Computed values

rock-salt sodium hydride, at 6 GPa by PET-OMAD-S (machine-learned potential) => bulk modulus B<sub>0</sub> 40 GPa [experiment: NaH (NaCl, Fm-3m) at ambient pressure: bulk modulus 19 GPa]
strontium hexaboride [Pm-3m] by PET-OMAD-S (machine-learned potential) => bulk modulus B<sub>0</sub> 132 GPa
Al2 N1 P1 [R3m], -1.6% biaxial strain in the (0001) plane by PBE+D3(BJ) => bulk modulus B<sub>0</sub> 122 GPa
Bi1 Mg6 Sb3 [Cm] by PET-OMAD-S (machine-learned potential) => bulk modulus B<sub>0</sub> 43 GPa
rock-salt RbBr [Fm-3m], at 4.5 GPa by GGA-PBEsol => bulk modulus B<sub>0</sub> 35 GPa [experiment: RbBr (Fm-3m) at ambient pressure: bulk modulus 13.2 GPa (ultrasonic)]
beryllium telluride [F-43m], +0.5% uniaxial strain along [111] by GGA-PBEsol => bulk modulus B<sub>0</sub> 60 GPa [experiment: unstrained BeTe (F-43m): bulk modulus 66.8 GPa]
rock-salt strontium oxide [Fm-3m] by GGA-PBE => bulk modulus B<sub>0</sub> 85 GPa [experiment: bulk modulus 84.4 GPa (240 K, from single-crystal elastic constants)]
CsCl-type cesium iodide by GGA-PBEsol => bulk modulus B<sub>0</sub> 13 GPa [experiment: bulk modulus 11.89 GPa (CsCl structure, ultrasonic)]
antifluorite potassium telluride, at 4.5 GPa by GGA-PBEsol => bulk modulus B<sub>0</sub> 33 GPa
Al1 N2 Sc1 [P3m1], +1.6% biaxial strain in the (0001) plane by GGA-PBEsol => bulk modulus B<sub>0</sub> 139 GPa
α-CsCl [Pm-3m] by DFT-LDA => bulk modulus B<sub>0</sub> 25 GPa [experiment: bulk modulus 18 GPa (CsCl structure, 298 K, adiabatic)]
B2 V1 Zr1 [P4/mmm] by SevenNet-l3i5 (machine-learned potential) => bulk modulus B<sub>0</sub> 161 GPa
delafossite copper aluminum oxide [R-3m] by DFT-LDA => bulk modulus B<sub>0</sub> 199 GPa [experiment: bulk modulus 200 GPa (high-pressure X-ray diffraction)]
Be1 S2 Zn1 [P3m1], -1% uniaxial strain along [0001] by GGA-PBEsol => bulk modulus B<sub>0</sub> 88 GPa
c-boron nitride by PET-OMAD-S (machine-learned potential) => bulk modulus B<sub>0</sub> 363 GPa [experiment: bulk modulus 377 GPa (c-BN)]
Pt [Fm-3m], at 2.5 GPa by GGA-PBEsol => bulk modulus B<sub>0</sub> 303 GPa [experiment: Pt (Fm-3m) at ambient pressure: bulk modulus 278 GPa]
H3 I1 K4 [Pm-3m] by AM05 => bulk modulus B<sub>0</sub> 12 GPa
La3 Li1 [Pm-3m] by GGA-PBEsol => bulk modulus B<sub>0</sub> 28 GPa
C1 N2 Ta2 Ti1 [P-6m2] by GGA-PBEsol => bulk modulus B<sub>0</sub> 311 GPa
InTe [Fm-3m] by GGA-PBEsol => bulk modulus B<sub>0</sub> 49 GPa [experiment: bulk modulus 69.7 GPa (6-coordinate)]
ZrAg2Zn [Fm-3m] by PET-OMAD-S (machine-learned potential) => bulk modulus B<sub>0</sub> 116 GPa
alpha-germanium telluride, -1% uniaxial strain along [1-100] by GGA-PBEsol => bulk modulus B<sub>0</sub> 45 GPa [experiment: unstrained GeTe (R3m): bulk modulus 36.7 GPa (resonant ultrasound spectroscopy at room temperature)]
Mg1 S3 Si1 [R-3] by GGA-PBEsol => bulk modulus B<sub>0</sub> 85 GPa
C4 Si3 W1 [P3m1] by PET-OMAD-S (machine-learned potential) => bulk modulus B<sub>0</sub> 221 GPa